Formula & Symmetry & System & Method & Remark & Formation energy [eV per atom] & expt. \\
\hline
Mg$_{2}$GeSiO$_{6}$ & Cc & - & DFT (PBEsol) & - & -2.6 & - \\
Zr$_{2}$Au$_{2}$Cs$_{2}$PN$_{3}$ & Fmm2 & - & PET-OMAD-S (machine-learned potential) & - & -0.5 & - \\
K3RbSeS4 & R3m & - & DFT (PBE) & - & -0.7 & - \\
W$_{4}$Li$_{3}$O$_{12}$ & Im-3m & - & r2SCAN meta-GGA & - & -2.3 & - \\
CoPdSi$_{2}$ & P2$_{1}$/m & - & TPSS & doubtful: it includes the strain energy of another functional's geometry & -0.5 & - \\
BiLi$_{6}$AgO$_{6}$ & R-3m & - & MACE-MPA-0 (machine-learned potential) & - & -1.6 & - \\
SbGaNAs & P3m1 & - & r2SCAN meta-GGA & doubtful: it includes the strain energy of another functional's geometry & 0.3 & - \\
CaLi$_{2}$RbSe$_{4}$ & I4mm & - & DFT-LDA & - & -1.2 & - \\
MgGeO$_{2}$ & Pmn2$_{1}$ & - & DFT (PBEsol) & - & -1.8 & - \\
Al$_{2}$AgTi & R3m & - & PET-OMat-S (machine-learned potential) & - & -0.1 & - \\
Cu$_{4}$CdS$_{5}$ & R3m & - & BLYP & - & -0.3 & - \\
SnGe$_{4}$STe$_{4}$ & R3m & - & rev-vdW-DF2 & - & -0.2 & - \\
PtNbS$_{4}$ & P-3m1 & - & PBE+D3(BJ) & - & -0.8 & - \\
HfRuN & Pm & - & r2SCAN meta-GGA & - & -0.7 & - \\
ScCdInO4 & Imma & - & MACE-MPA-0 (machine-learned potential) & - & -2.3 & - \\
TaTiO$_{4}$ & Cmc2$_{1}$ & - & DFT (PBEsol) & doubtful: it includes the strain energy of another functional's geometry & -2.7 & - \\
BAl$_{3}$Sb$_{2}$As$_{2}$ & Amm2 & - & DFT (PBEsol) & - & 0.0 & - \\
Mo$_{2}$Hf$_{2}$N$_{3}$ & R3m & - & r2SCAN meta-GGA & doubtful: it includes the strain energy of another functional's geometry & -0.6 & - \\
Ga$_{2}$Ca & P6/mmm & initial space group P6/mmm & DFT-LDA & - & -0.6 & Ga2Ca (P63/mmc): formation enthalpy = -116 kJ/mol, or -0.402 eV per atom (give or take 0.05, at 298 K, by liquid-gallium solution calorimetry) \\
InScN$_{2}$ & Pmmm & - & PET-MAD-S 1.6 (machine-learned potential) & - & -1.1 & - \\
KCsAs$_{2}$F$_{12}$ & P-1 & - & AM05 & doubtful: it includes the strain energy of another functional's geometry & -2.5 & - \\
V$_{4}$Ti$_{9}$Si & P6$_{3}$/mmc & - & DFT (PBE) & - & -0.1 & - \\
FeRuV$_{2}$ & P4/mmm & - & MACE-MPA-0 (machine-learned potential) & - & -0.2 & - \\
YCs$_{2}$AsSe & P-6m2 & - & SevenNet-l3i5+D3(BJ) (machine-learned potential) & - & -0.7 & - \\
VTaO$_{5}$ & Pm & - & DFT-LDA & - & -3.0 & - \\
Ga4AlP2As3 & I-4m2 & - & AM05 & doubtful: it includes the strain energy of another functional's geometry & -0.4 & - \\
AlIn$_{2}$SbAs$_{2}$ & Imm2 & - & r²SCAN+D3(BJ)-ATM+SOC & doubtful: it includes the strain energy of another functional's geometry & -0.3 & - \\
GeSiO$_{4}$ & C2 & - & DFT (PBEsol) & doubtful: it includes the strain energy of another functional's geometry & -2.1 & - \\
Sn$_{2}$HfS$_{6}$ & - & isolated sheet & DFT (PBE) & - & -0.8 & - \\
MgO & F-43m & - & DFT-LDA & - & -2.9 & MgO (Fm-3m): formation enthalpy = -601.23 kJ/mol (298 K, combustion calorimetry) \\
SrTiNi2Zn & Amm2 & - & r2SCAN meta-GGA & - & 0.0 & - \\
Cr$_{4}$Sb$_{2}$O$_{9}$ & Pbam & - & PBE+U & - & -2.0 & - \\